- cubic ZnS: DFT-LDA compression modulus 86 GPa; vs measured: bulk modulus = 77.1 GPa
- tetragonal Sr2HfPbO6 [P4/mmm], 6 GPa: DFT (PBEsol) compression modulus 178 GPa
- cubic LiRuPb2 [Fm-3m]: DFT (PBEsol) compression modulus 90 GPa
- Nb [Im-3m], at 2 GPa: PET-MAD-S 1.6 (machine-learned potential) compression modulus 111 GPa; vs measured: Nb (Im-3m) at ambient pressure: bulk modulus = 170.2 GPa (300 K)
- hexagonal NbSiC2 [P63mc]: DFT (PBEsol) compression modulus 201 GPa
- monoclinic ordered Mg0.25Cd0.375Hg0.375O [Pm]: SevenNet-l3i5 (machine-learned potential) compression modulus 89 GPa
- trigonal Sr3MgNb2O9 [P-3m1]: DFT (PBE) compression modulus 135 GPa
- trigonal In3P2As [P3m1]: GFN1-xTB (tight binding) compression modulus 62 GPa
- monoclinic Be3MgO4 [Pm]: MACE-MPA-0 (machine-learned potential) compression modulus 173 GPa
- monoclinic ordered In0.5Ga0.5AlS3 [Cm]: MACE-MPA-0 (machine-learned potential) compression modulus 65 GPa
- monoclinic Zr2NbHfSi4 [Pm]: PET-OMat-S (machine-learned potential) compression modulus 152 GPa
- monoclinic CoZn5O6 [Cm]: rigid-ion Morse (force field) (remark: not the ground state) compression modulus 145 GPa
- trigonal Cd2ZnS2Se [P3m1]: Stillinger-Weber (force field) compression modulus 67 GPa
- tetragonal Be3ZnO4 [I-42m]: DFT (PBE) compression modulus 185 GPa
- epsilon-MoO3: r2SCAN+rVV10 compression modulus 61 GPa
- TiW6 [Fmmm]: EAM (force field) compression modulus 261 GPa